Simulation summary

formula, symmetry, system, method, remark, highest phonon wavenumber at q = 0 (without LO–TO splitting) [1/cm], measured
rock-salt MgS, Fm-3m, -, PBE+D3(BJ), without LO-TO splitting, 255, highest zone-centre phonon = 240 cm⁻¹ (infrared spectroscopy)
cubic Cs2SiF6, Fm-3m, at the lattice parameters of Tl2SiF6, r²SCAN, without LO-TO splitting, 732, "unstrained Cs2SiF6 (Fm-3m): highest zone-centre phonon = 723 cm⁻¹ (powder, infrared absorption in Nujol mull)"
monoclinic Y3Sc2Al3N8, Cm, -, PET-OMAD-S (machine-learned potential), without LO-TO splitting, 688, -
orthorhombic CoPtNi2, Pmmm, -, SevenNet-l3i5 (machine-learned potential), without LO-TO splitting, 250, -